First-principles data

DFT-PBE gives trigonal NaLi₂H₃ in P-3m1, trigonal (ε_[11-20] = +1%, uniaxial) a volume per atom of 10 Å³ per atom. EAM (force field) gives WMoCo6 in P-6m2 (at 5 GPa) a volume per atom of 12 Å³ per atom. DFT (LDA) gives cubic rubidium calcium bromide a volume per atom of 34 Å³ per atom. GFN1-xTB (tight binding) gives rhombohedral Ga₇P₆As in R3m, rhombohedral a volume per atom of 23 Å³ per atom. RPBE predicts that copper has a volume per atom of 12 Å³ per atom. In experiments on it, the volume is 11.79 Å³/atom (293 K, diffraction). rigid-ion Morse (force field) gives BaSrTi2O6 in Amm2 (at 4 GPa) a volume per atom of 12 Å³ per atom. MACE-MPA-0 (machine-learned potential) predicts that CrAl2B2 in Imm2 (remark: doubtful: it relaxed to a cell whose proportions differ from the given one's by over 8%) has a volume per atom of 11 Å³ per atom. DFT-PBEsol gives monoclinic Ru₅Rh in C2/m, monoclinic (+1.6% biaxial strain parallel to (001)) a volume per atom of 14 Å³ per atom. DFT-PBEsol gives rhombohedral ordered GaP₀.₅Sb₀.₅ in R3m, rhombohedral a volume per atom of 24 Å³ per atom. MACE-MPA-0 (machine-learned potential) predicts that orthorhombic IrSnO₄ in Cmmm, orthorhombic has a volume per atom of 12 Å³ per atom. MACE-MPA-0 (machine-learned potential) gives Ca2Si2AsP2Br3 in Cm a volume per atom of 27 Å³ per atom. PW91 predicts that hexagonal Li₂MgPb in P6₃/mmc, hexagonal has a volume per atom of 23 Å³ per atom. In experiments on Li2MgPb (Fm-3m), the volume is 19.49 Å³/atom (diffraction).